Compound, Symmetry, Case, Functional, Result, lab value
HfIn3, Fmmm, -, r²SCAN, length of lattice vector a 5.992 Å; b 6.002 Å; cell parameter along the c axis 9.809 Å; ρ 9.845 g cm⁻³; mean nearest-neighbour distance 2.996 Å; mean interatomic distance between hafnium and its 12 nearest neighbouring atoms 3.161 Å, -
In3Ga2P5, Imm2, -, r²SCAN, length of lattice vector a 4.037 Å; b 20.20 Å; cell parameter along the c axis 5.745 Å; ρ 4.528 g cm⁻³; mean nearest-neighbour distance 2.424 Å, -
Bi2Se3, P21/m, -4.5% (100) biaxial strain, r²SCAN, length of lattice vector a 7.837 Å; b 3.975 Å; cell parameter along the c axis 9.915 Å; ρ 7.045 g cm⁻³; mean nearest-neighbour distance 2.818 Å; shortest bond length from Bi to its first coordination sphere 2.810 Å, unstrained Bi2Se3 (R-3m): density 7.27 g/cm³ (solid at its melting point)
FeCo3Ni2, P2/m, -, GGA-PBEsol, length of lattice vector a 4.288 Å; b 2.446 Å; cell parameter along the c axis 6.027 Å; ρ 9.196 g cm⁻³; mean nearest-neighbour distance 2.446 Å; conventional unit-cell parameter β 90.73 °, -
Ca6ZrSe8, Fm-3m, under 2 GPa pressure, r²SCAN, length of lattice vector a 11.62 Å; ρ 4.076 g cm⁻³; mean nearest-neighbour distance 2.821 Å; shortest bond length from Zr to its first coordination sphere 2.725 Å; longest Zr–neighbour distance in the first coordination sphere 2.725 Å; ΔV/V0 -3.925 %, -
ordered MgSe0.4Te0.6, I-4m2, -1.6% [001] uniaxial strain, r²SCAN, length of lattice vector a 4.472 Å; cell parameter along the c axis 30.48 Å; ρ 3.608 g cm⁻³; mean nearest-neighbour distance 2.691 Å; shortest bond length from Se to its first coordination sphere 2.602 Å; longest Se–neighbour distance in the first coordination sphere 2.611 Å, -
BF2, P21/c, under 4 GPa pressure, r2SCAN+D3(BJ), length of lattice vector a 4.426 Å; b 5.920 Å; cell parameter along the c axis 6.172 Å; ρ 2.510 g cm⁻³; mean nearest-neighbour distance 1.320 Å; shortest bond length from F to its first coordination sphere 1.317 Å, "BF2 (P21/c): a = 4.826 Å (single crystal, single-crystal X-ray diffraction, on the paper's own axes); BF2 (monoclinic, P21/c) at ambient pressure: density 1.92 g/cm³ (calculated from unit cell)"
NbSn3S8, P-3m1, under 0.5 GPa pressure, r2SCAN+D3(BJ), length of lattice vector a 7.294 Å; cell parameter along the c axis 5.780 Å; ρ 4.399 g cm⁻³; mean nearest-neighbour distance 2.520 Å; shortest bond length from S to its first coordination sphere 2.488 Å; longest S–neighbour distance in the first coordination sphere 2.579 Å, -
ZnSe, P6222, -, HSE, length of lattice vector a 3.982 Å; cell parameter along the c axis 9.117 Å; ρ 5.744 g cm⁻³; mean nearest-neighbour distance 2.505 Å; mean interatomic distance between zinc and its 4 nearest neighbouring atoms 2.505 Å, "ZnSe (zincblende, F-43m): density 5.3 g/cm³ (300 K)"
GaAl2BN4, I-4, -, r²SCAN, length of lattice vector a 4.230 Å; cell parameter along the c axis 8.385 Å; ρ 4.217 g cm⁻³; mean nearest-neighbour distance 1.730 Å; shortest bond length from Ga to its first coordination sphere 1.932 Å; longest Ga–neighbour distance in the first coordination sphere 1.932 Å, -
CaIn2O4, Cmcm, -, r²SCAN, length of lattice vector a 3.202 Å; b 10.57 Å; cell parameter along the c axis 10.46 Å; ρ 6.261 g cm⁻³; mean nearest-neighbour distance 2.168 Å, -
MoO3, Cc, -, GGA-PBEsol, length of lattice vector a 9.312 Å; b 5.372 Å; cell parameter along the c axis 5.441 Å; ρ 4.298 g cm⁻³; mean nearest-neighbour distance 1.761 Å; conventional unit-cell parameter β 125.2 °, MoO3 (Pnma): density 4.696 g/cm³ (299 K)
CaLaSi2, Pmc21, -, r²SCAN, length of lattice vector a 3.946 Å; b 5.922 Å; cell parameter along the c axis 8.471 Å; ρ 3.945 g cm⁻³; mean nearest-neighbour distance 2.799 Å, -
Zr2PdSi2, Immm, -, r²SCAN, length of lattice vector a 3.809 Å; b 5.406 Å; cell parameter along the c axis 8.250 Å; ρ 6.746 g cm⁻³; mean nearest-neighbour distance 2.557 Å, -
zinc-blende Sn0.5Ge0.5, -, -, GGA-PBEsol, length of lattice vector a 6.116 Å; ρ 5.555 g cm⁻³; mean nearest-neighbour distance 2.648 Å; shortest bond length from Ge to its first coordination sphere 2.648 Å; longest Ge–neighbour distance in the first coordination sphere 2.648 Å, -
rutile SnO2, P42/mnm, -0.8% uniaxial strain along [110], HSE, length of lattice vector a 4.734 Å; cell parameter along the c axis 3.199 Å; ρ 6.982 g cm⁻³; mean nearest-neighbour distance 2.049 Å; shortest bond length from O to its first coordination sphere 2.043 Å; longest O–neighbour distance in the first coordination sphere 2.063 Å, "unstrained SnO2 (P42/mnm): a = 4.74, c = 3.187 Å (powder, room-temperature XRD), density 6.95 g/cm³ (298 K)"